Calculated properties

According to PBE0@PBE, a sheet of InS (indium monosulfide) (bilayer, 0° twist, S atop S) has a computed lowest direct band-gap energy E_dir of 3.010 eV.
At the DFT-r2SCAN level, HfZrSiGeO8 (#3) (superlattice with a 2 + 2 repeat) (remark: doubtful) shows an effective mass of electrons of 2.61 m_0.
At the DFT-PBE level, FeB (Cmcm) shows a density of states within about 0.4 eV of the Fermi energy of 0.747 states/eV per atom, a DOS spin polarization near EF of -45.44 % and a maximum local spin moment of 1.385 μB. Experimentally, FeB (Pnma) has an ordered moment of 1.1 μB (for Fe, 4 K, magnetisation).
According to rev-vdW-DF2, MoTaSe4 (#187) (remark: doubtful: it includes the strain energy of another functional's geometry) has an E_f of -0.72 eV atom⁻¹.